Task: estimate the GGA-PBE result for Hf2PtNiSi2 (space group P21/m, no. 11) (in the Ti2PtNiSi2 lattice).
Answer: N(E) within ~0.4 eV of EF 0.311 states/eV per atom

Task: estimate the r²SCAN result for CoNi3Sn4 (space group R3, no. 146) (remark: doubtful: it includes the strain energy of another functional's geometry).
Answer: E_f 0.1 eV per atom

Task: estimate the PET-MAD-S 1.6 (machine-learned potential) result for HfNb2WN4 (space group Pmm2, no. 25) ((001) biaxial strain, ε = +1%).
Answer: V/N 11 Å³ per atom

Task: estimate the optB86b-vdW result for zinc-blende AlP (space group F-43m).
Answer: V/N 21 Å³ per atom

Measurements on Al0.5Ga0.5N (alloy, P63mc) find an electronic permittivity of 4.4 (film, in the basal plane, infrared ellipsometry).
Q: What does GGA-PBE give for GaAlN2 (space group P3m1, no. 156) ((0001) biaxial strain, ε = -1%)?
A: The lowest zone-centre optic mode frequency (negative when imaginary) is 115.0 1/cm, the relative permittivity εr (electronic contribution, averaged over directions) is 5.155, the static refractive index n(0) averaged over directions is 2.270 and the refractive index difference ne − no is 0.051.

Task: estimate the LDA result for Ge2SbGaTe5 (space group P3m1, no. 156) ((0001) biaxial strain, ε = +2.4%) (remark: doubtful: the k-mesh, or the interpolation on it, may be too coarse).
Answer: N(E) within ~0.2 eV of EF 0.235 states/eV per atom

Experiment gives unstrained FeP (Pnma) a volume of 11.80 Å³/atom (diffraction).
Q: What does GGA-PBE give for MnP-type FeP (space group Pnma) (-2% biaxial strain in the (010) plane)?
A: The V/N is 11 Å³ per atom.

Task: estimate the PBE+D3(BJ) result for rocksalt silver(I) chloride ((111) biaxial strain, ε = -2%).
Answer: E(ε) − E(0) 0.955 meV per atom and ⟨σ∥⟩ (tension positive) -0.388 GPa